Simulation summary

In experiments on LuAsO4 (I41/amd), the volume is 12.53 Å³/atom (diffraction). With DFT-r2SCAN, we obtain for zircon-type LuAsO4 a mean atomic volume of 12.6 Å³/atom. Measurements on Nb3B2 (P4/mbm) find a density of 7.99 g/cm³ (D5a, tetragonal, calculated from lattice constants, X-ray). With DFT-r2SCAN, we obtain for Nb3B2 in #127 a density ρ of 7.86 g/cm^3, an atomization energy per atom of 7.05 eV/atom and a density of states at the Fermi level of 0.268 per eV per atom. With DFT-PBEsol, we obtain for Ti3Co20B6 in Fm-3m a formation enthalpy of -0.39 eV/atom. With DFT-HSE06, we obtain for NaLiCdO2 in #156 a calculated energy band gap of 2.64 eV. With DFT-r2SCAN, we obtain for the (001) facet of Hf4NiGa in #124 a surface energy of 2.05 J/m^2. Calculations on YAg3Te3 in #148 with DFT-HSE06 yield a calculated Eg^dir of 1.78 eV and a calculated fundamental gap including spin–orbit effects of 1.48 eV. With DFT-r2SCAN, we obtain for the (110) facet of Ba2ZnGe2O7 in #113 a surface energy of 0.98 J/m^2. With DFT-r2SCAN, we obtain for Cu2MgSiSe3S in #8 a rigidity modulus of 28 GPa and an elastic modulus of 73 GPa. With r2SCAN+rVV10, we obtain for the (100) facet of CuSbSe in #62 a surface energy of 0.50 J/m^2. With DFT-HSE06, we obtain for ZnMnO3 in R-3 a calculated Eg^dir of 3.44 eV. Calculations on a neutral vacancy on the palladium sublattice in Pd2AuHg in #225 with r2SCAN with the RPA's correction yield a RPA-corrected palladium vacancy formation energy of 1.05 eV. With DFT-r2SCAN, we obtain for La2CoSn4 in Amm2 a mean atomic volume of 26.6 Å³/atom. Calculations on TlCu2Te3 in Cc with r2SCAN+rVV10 yield a mean atomic volume of 28.4 Å³/atom. Calculations on BaSrCaWO6 in #7 with DFT-r2SCAN yield a rigidity modulus of 60 GPa and an elastic modulus of 155 GPa. Calculations on PbSn3Te4 in #221 with r2SCAN+rVV10 yield a crystal elongation from the Wulff construction of 1, a flatness of the Wulff polyhedron of 1, a weighted surface energy of the Wulff shape of 0.373 J/m^2, an E_form (5 nm NP) of -0.235 eV/atom and a sphericity of the equilibrium crystal shape of 0.95. With r2SCAN+rVV10, we obtain for Nd2RhSi3 in #191 a rigidity modulus of 67 GPa and an elastic modulus of 167 GPa. With DFT-r2SCAN, we obtain for the (110) facet of Heusler LaAg2In a surface energy of 0.98 J/m^2. With DFT-r2SCAN, we obtain for CaGaGe in P63/mmc a density ρ of 4.56 g/cm^3, a decomposition energy (negative if stable) of -23 meV per atom, an atomization energy per atom of 3.56 eV/atom and a density of states at the Fermi level of 0.24 per eV per atom. Calculations on Bi3SbSe6 in #160 with r2SCAN+rVV10 yield a formation enthalpy of -0.39 eV/atom. Measurements on Cu3PSe4 (Pmn21) find a volume of 20.45 Å³/atom (diffraction). Calculations on Cu3PSe4 in #215 with DFT-r2SCAN yield a mean atomic volume of 20.5 Å³/atom. With DFT-r2SCAN, we obtain for the (100) facet of ordered TiGe0.5Si0.5 in #11 an E_vac − EF of 3.93 eV. Calculations on chlorine in an interstitial position in Pt9Zn2Sb in #123 with DFT-r2SCAN (remark: with the framework broken) yield a Cl–host binding energy for a single guest atom of -4.03 eV. Calculations on the (100) facet of zincochromite (ZnCr2O4) with DFT-r2SCAN yield an Ead (intact NH3, r2SCAN) of -1.45 eV. With HSE06, of the electrons alone, at long wavelengths, we obtain for Sr7CoTi6Ir2O24 in P1 a refractive index of 2.380 and a birefringence Δn of 0.095. Calculations on zircon-type LaVO4 with r2SCAN, of the electrons alone, at long wavelengths yield a birefringence Δn of 0.206 and a refractive index of 1.978. Calculations on ScTi4N6 in Cmcm with DFT-r2SCAN yield a density ρ of 4.80 g/cm^3, a decomposition energy (negative if stable) of 4 meV per atom, an atomization energy per atom of 6.51 eV/atom and a density of states at the Fermi level of 0.15 per eV per atom. Calculations on Tb16FeP15 in Im-3m with DFT-r2SCAN (remark: 4f moments left out; the magnetic order is undecided) yield a maximum local magnetic moment of 2.84 μ_B, a saturation magnetisation μ_0M_s of 0.04 T and an absolute spin polarisation at the Fermi level of 9 %. With r2SCAN+rVV10, we obtain for Pb3SnS4 in #221 a magnetic moment per atom of 0.00 μB per atom. Experimentally, VB2 (P6/mmm) has a work function of 3.95 eV (Richardson work function, thermionic emission). Calculations on the (10-11) facet of AlB2-type VB2 in #191 with DFT-r2SCAN yield an E_vac − EF of 4.68 eV. With r2SCAN+rVV10, we obtain for Sc3Rh5B2 in P4/mbm a rigidity modulus of 96 GPa and an elastic modulus of 247 GPa. Calculations on the (10-10) facet of Ta8Ir in #148 with DFT-r2SCAN yield an E_vac − EF of 4.74 eV. With RPBE, we obtain for the (103) facet of ThCu2Si2 in #139 an energy of adsorption of OH (GGA-RPBE) of -1.05 eV, a chlorine adsorption energy calculated with the RPBE functional of -1.48 eV and a relative adsorption energy Ead(Cl) − Ead(OH) at the RPBE level of -0.43 eV.